DFT (PBEsol) predicts that La4Sc2O9 (P3m1) (remark: doubtful) has a hole mass (harmonic mean over directions) of 5.189 m_e.
r²SCAN+D3(BJ) predicts that BiSeBr (P63mc) has a lattice constant a of 4.131 Å, a lattice constant c of 12.87 Å, a density of 6.424 g/cm³ and a mean distance to the nearest neighbour of 2.915 Å. As measured, BiSeBr (Pnma) has a density of 6.94 g/cm³ (298 K, X-ray).
hybrid DFT (HSE06) predicts that GeSi2VW2 (Cmmm, No. 65) (on the lattice of Ti2VSi2Ge) has a calculated band gap of 0.00 eV.
MACE-MPA-0 (machine-learned potential) gives the gold scandium fluoride Au2ScF5 (Immm, No. 71) (at 6 GPa) a volume of 14.2 Å³/atom.
rVV10 gives the vanadium telluride VTe2 (P-6m2, No. 187) (+1% biaxial strain in the (0001) plane) a largest spin moment on one atom of 1.031 μB, an energy relative to the unstrained cell of 1.558 meV/atom and a mean in-plane stress, positive in tension of 0.969 GPa.
DFT (r2SCAN) gives the lithium calcium bromide Li2CaBr4 (C2/m, No. 12) a mean electron effective mass of 0.39 m_e.
DFT (r2SCAN) gives the cobalt silicide Co2Si (P-62m, No. 189) a volume of 11.1 Å³/atom. Experimentally, Co2Si (Pnma) has a volume of 10.89 Å³/atom (diffraction).
PET-OMAD-S (machine-learned potential) predicts that Sr3Ag2Mg2P4 (P-3m1) (+2% biaxial strain in the (10-10) plane) has a lowest optical phonon at the zone centre (negative if imaginary) of 51.58 cm⁻¹.
DFT (r2SCAN) predicts that Se3TeZn4 (Cm, No. 8) (remark: doubtful: this method may have relaxed the cell to another structure than the given one) has a bulk modulus of 18 GPa.
DFT (r2SCAN) gives the silver indium antimonide AgInSb2 (Pmm2, No. 25) a calculated band gap of 0.00 eV.
EAM (force field) predicts that AuAg4 (I4/m) (at 2.5 GPa) has a lowest optical phonon at the zone centre (negative if imaginary) of 97.23 cm⁻¹.
hybrid DFT (HSE06) predicts that AsCsPRbZn2 (C2/m, No. 12) has a density of 4.363 g/cm³, a mean distance to the nearest neighbour of 2.831 Å, a lattice constant a of 23.85 Å, a lattice constant b of 4.195 Å, a lattice constant c of 7.271 Å and a β of the conventional cell of 107.8 °.
DFT (r2SCAN) gives the La-Y-In compound LaY2In3 (P4/mmm, No. 123) a density of 6.556 g/cm³, a mean distance to the nearest neighbour of 3.278 Å, a lattice constant a of 3.807 Å, a lattice constant c of 11.56 Å and a mean distance from the Y site to its 14 nearest neighbours of 3.490 Å.
MACE-MPA-0 (machine-learned potential) predicts that the Mo-Mn-Al compound MoMnAl (I4mm, No. 107) has an elastic constant C44 of 96.24 GPa, a Poisson's ratio (Hill average) of 0.319, a longitudinal speed of sound in a polycrystal of 6.465 km/s, a transverse speed of sound in a polycrystal of 3.335 km/s and an elastic Debye temperature of 465.6 K.
GW (G0W0@r²SCAN) predicts that rock-salt MgTe has a calculated band gap of 1.51 eV. Experiment gives MgTe (phase not stated) a band gap of 3.49 eV.
Stillinger-Weber (force field) gives ZnS (P3m1) (-1% biaxial strain in the (10-10) plane) (remark: without LO-TO splitting) a highest zone-center phonon frequency of 478 cm-1. In experiments on unstrained ZnS (F-43m), the highest zone-centre phonon is 278 cm⁻¹ (at 16 K, by Raman scattering).